{"compound": "BaCaHf2O6", "space_group": "Amm2", "method": "DFT-PBEsol", "mean electron mass [electron masses]": 0.65}
{"compound": "CaClH", "space_group": "P63/mmc", "method": "DFT-PBE", "energy of formation [eV per atom]": -1.48, "lab value": "CaClH (P4/nmm): formation enthalpy = -504.2 kJ/mol, or -1.742 eV per atom (at 298 K)"}
{"compound": "AgGa2LiS4", "space_group": "I-42m", "method": "DFT-PBEsol", "remark": "doubtful: the differences between the cells may be largely numerical noise or rounding", "mean electron mass [electron masses]": 0.23}
{"compound": "rocksalt CZr", "method": "DFT-PBE", "bulk modulus [GPa]": 223, "lab value": "bulk modulus = 220 GPa (single crystal, 298 K)"}
{"compound": "MnP-type NiSi", "space_group": "Pnma", "method": "PW91", "density of states within about 0.2 eV of the Fermi level [states/eV per atom]": 0.289}
{"compound": "HRbS", "space_group": "P21/m", "system": "same cell size and shape as KHS", "method": "DFT-PBEsol", "computed band gap [eV]": 3.30}
{"compound": "NiW2", "space_group": "Fm-3m", "method": "PET-OMat-S (machine-learned potential)", "elastic constant C11 [GPa]": 258.4, "elastic constant C12 [GPa]": 217.5, "elastic constant C44 [GPa]": -32.16}
{"compound": "C8Ta7Ti", "space_group": "Pmmm", "method": "PET-OMat-S (machine-learned potential)", "bulk modulus [GPa]": 312}
{"compound": "Au4EuNi2", "space_group": "C2/c", "method": "PBE+U", "volume [Å³ per atom]": 18.1}
{"compound": "IrMoO5", "space_group": "Amm2", "system": "-0.8% biaxial strain in the (001) plane", "method": "LAK", "density of states within about 0.2 eV of the Fermi level [states/eV per atom]": 0.237}
{"compound": "AlNbAs2Br2", "system": "sheet, -0.8% biaxial strain in its plane", "method": "DFT (LDA)", "remark": "doubtful", "ionization potential [eV]": 5.50}
{"compound": "GePt3Si2Ti3", "space_group": "P-6", "method": "DFT-HSE06", "remark": "doubtful: the step to a band edge, which was taken from another method's bands, may not hold here", "computed band gap [eV]": 0.00}
{"compound": "LaLuAl2O6", "space_group": "I-42m", "method": "DFT-PBE", "lowest optical phonon at the zone centre (negative if imaginary) [cm⁻¹]": -151.3}
{"compound": "NZr", "space_group": "P63/mmc", "system": "(0001) plane strained biaxially by -1.5%", "method": "DFT-PBE", "volume [Å³ per atom]": 11.8, "lab value": "unstrained NZr (Fm-3m): volume = 11.99 Å³/atom (diffraction)"}
{"compound": "1T-PtSe2", "method": "vdW-DF-cx", "density of states within about 0.2 eV of the Fermi level [states/eV per atom]": 0.254}
{"compound": "Si2TaTi", "space_group": "Pmm2", "method": "DFT-r2SCAN", "density of states within about 0.2 eV of the Fermi level [states/eV per atom]": 0.371, "mean Fermi velocity [10⁵ m/s]": 6.778}
{"compound": "LiNa2CuSe2", "space_group": "P-6m2", "system": "+0.5% biaxial strain in the (0001) plane", "method": "PW91", "volume [Å³ per atom]": 20.9}
{"compound": "As3GaIn4Sb2", "space_group": "R3m", "method": "PET-OMat-S (machine-learned potential)", "energy of formation [eV per atom]": -0.18}
{"compound": "CdCo2Hg3", "space_group": "Cmmm", "method": "DFT-PBE", "energy of formation [eV per atom]": 0.26}
{"compound": "MoN2W", "space_group": "Pmm2", "method": "LAK", "density of states within about 0.2 eV of the Fermi level [states/eV per atom]": 0.501, "mean Fermi velocity [10⁵ m/s]": 5.744}
{"compound": "Ga2InN6Sc3", "space_group": "C2/c", "method": "PET-OMAD-S (machine-learned potential)", "volume [Å³ per atom]": 10.8}
{"compound": "CsGaMnO4", "space_group": "Imm2", "method": "PBE+U", "volume [Å³ per atom]": 19.3}
{"compound": "MgCl2", "space_group": "P42/mnm", "method": "DFT-PBE", "static permittivity": 8.8}
{"compound": "SrPbZr2O6", "space_group": "Pmm2", "system": "at 2.5 GPa", "method": "HSE06@PBE", "computed band gap [eV]": 4.77}